triclinic B2 Ba1 O3 S3 Zr1 (P1) by DFT-PBEsol → static dielectric constant 12
orthorhombic Br3 Cl1 Cs2 Hg1 (Immm) by DFT-r2SCAN → static dielectric constant 10
cubic B1 C4 Li1 N4 (P4̄3m) by r2SCAN+D3(BJ)-ATM → static dielectric constant 3
trigonal Cs6 O1 Po2 (P3̄m1) by r2SCAN+D3(BJ) → static dielectric constant 10
trigonal Ag1 H6 Rb2 Rh1 (P3̄m1), (0001) in-plane biaxial strain of -3% by DFT-r2SCAN → static dielectric constant 8
Al5As2P3 (R3m), -1.5% biaxial strain in the (0001) plane by DFT-r2SCAN → static dielectric constant 10
tetragonal Ac1 Br1 S1 (P4/nmm), uniaxial strain ∥ [001]: +2.4% by DFT-r2SCAN → static dielectric constant 13
rhombohedral Al3 B1 Ga1 P5 (R3m), (0001) in-plane biaxial strain of -2% by DFT-PBEsol (remark: doubtful) → static dielectric constant 11
rhombohedral Ga1 O4 Sc1 Zn1 (R3m) by DFT-PBEsol → static dielectric constant 16
rhombohedral As1 Ba3 H3 Mg3 N2 (R3) by DFT-PBEsol (remark: doubtful) → static dielectric constant 22
Ruddlesden–Popper Sr₃Ti₂O₇ (I4/mmm) by r2SCAN+D3(BJ)-ATM → static dielectric constant 103 [measured: static permittivity = 57.9 (Ruddlesden-Popper n=2, ceramic, 300 K, dielectric measurement)]
antiferroelectric NaCN (Pmmn) by DFT-r2SCAN → static dielectric constant 6 [measured: NaCN (Fm-3m): static permittivity = 7.55 (293 K, at 0.1 MHz)]
SrCaCl4 (P4/nmm), 2 + 2 superlattice by DFT-PBEsol → static dielectric constant 9
orthorhombic Ge1 O4 Zr1 (Cmmm), (001) in-plane biaxial strain of -1.5% by DFT-PBEsol → static dielectric constant 24
tetragonal Au4 Br1 Cl1 Cs6 (I4/mmm) by DFT-r2SCAN → static dielectric constant 8
monoclinic Ag2 Cs2 S4 Th1 (C2/m) by DFT-r2SCAN → static dielectric constant 11
cubic spinel Zn2GeO4 (Fd-3m) by DFT-PBEsol → static dielectric constant 13 [measured: Zn2GeO4 (R-3): static permittivity = 7.02 (polycrystal, infrared dispersion analysis)]
LuAlTa2O8 (Imm2) by DFT-PBEsol → static dielectric constant 92
Ca2SnSe2S (Imm2) by DFT-PBEsol (remark: doubtful) → static dielectric constant 38
tetragonal La1 O4 Ta1 (I4₁/a), pressure: 1.5 GPa by DFT-r2SCAN → static dielectric constant 16 [measured: La1 O4 Ta1 (monoclinic P21/c) at ambient pressure: static permittivity = 21.2 (ceramic, 300 K, infrared reflectivity fit)]
orthorhombic K4 Li2 Na2 Se3 Te1 (Fmm2) by DFT-PBEsol → static dielectric constant 10
orthorhombic Be1 Cd4 S2 Se3 (Imm2) by DFT-PBEsol (remark: doubtful) → static dielectric constant 11
tetragonal Ga1 In2 N4 Y1 (P4̄2m) by DFT-r2SCAN → static dielectric constant 12
rhombohedral F3 Mo1 Na3 O3 (R3), (0001) in-plane biaxial strain of -4.5% by DFT-PBEsol → static dielectric constant 6